DFT results

W2Nb in Cmcm was studied in PET-OMAD-S (machine-learned potential), where its volume equals 16.3 Å³/atom.
Within HISS, In2Ga2AsSbP2 in Pm is found to have a volume of 25.1 Å³/atom.
TiNiAgAl in F-43m (at 8 gigapascals) was studied in SevenNet-l3i5 (machine-learned potential), where its volume equals 13.5 Å³/atom.
Hg3ZnSe2Te2 in R3m was studied in r2SCAN, where its volume equals 30.7 Å³/atom.
Within PET-OMat-S (machine-learned potential), Cd3HgSTe3 in Pm (at 3 GPa) is found to have a volume of 31.5 Å³/atom.
Pb3P4 in P-43m was studied in LDA, where its volume equals 23.8 Å³/atom.
In experiments on LiIrGa2 (Fm-3m), the volume is 13.53 Å³/atom (diffraction). LiIrGa2 in Fm-3m was studied in r2SCAN, where its volume equals 13.7 Å³/atom.
Within WC, RuRh2Pt in I-4m2 (uniaxially strained by +1.5% along [001]) is found to have a volume of 14.0 Å³/atom.
Within HSE06, ScTaO4 in P21/c is found to have a volume of 11.8 Å³/atom.
Within r2SCAN, Al5P3Sb2 in R3m (-1.5% biaxial strain in the (10-10) plane) is found to have a volume of 23.4 Å³/atom.
Measurements on Bi3S3O2 (I4/mmm) find a volume of 20.31 Å³/atom (diffraction). Within rVV10, Bi3S3O2 in I4/mmm is found to have a volume of 21.6 Å³/atom.
Sb6O8S in R-3 was studied in LDA, where its volume equals 16.6 Å³/atom.